DFT results

tetragonal SrPdSn3 in I4mm was studied in HSE, where its volume equals 26.2 A^3/atom. Experimentally, SrPdSn3 (I4mm) has a volume of 25.77 Å³/atom (diffraction).